| formula | symmetry | case | theory | calculated band gap [eV] | measured |
|---|---|---|---|---|---|
| ordered Ga₀.₇₅In₀.₂₅N | No. 156 | - | GW (G₀W₀@PBE) | 1.5 | Ga0.75In0.25N (alloy, P63mc): band gap 2.55 eV (film, 105 nm, 295 K, optical transmission) |
| ZrTi2N3 | I4/mmm | - | r2SCAN | 0.0 | - |
| ordered Ge₀.₁₂₅Si₀.₈₇₅C | No. 160 | (0001) plane strained biaxially by +0.8% | r2SCAN | 1.8 | - |
| ordered Ga₀.₇₅Al₀.₂₅N | No. 6 | at p = 4 GPa | PBE | 2.6 | Ga0.75Al0.25N (alloy): optical gap 4.2 eV (film, nanostructure, 10 K, approximate absorption edge, waveguide layer in GaN quantum dot heterostructure, photoluminescence excitation) |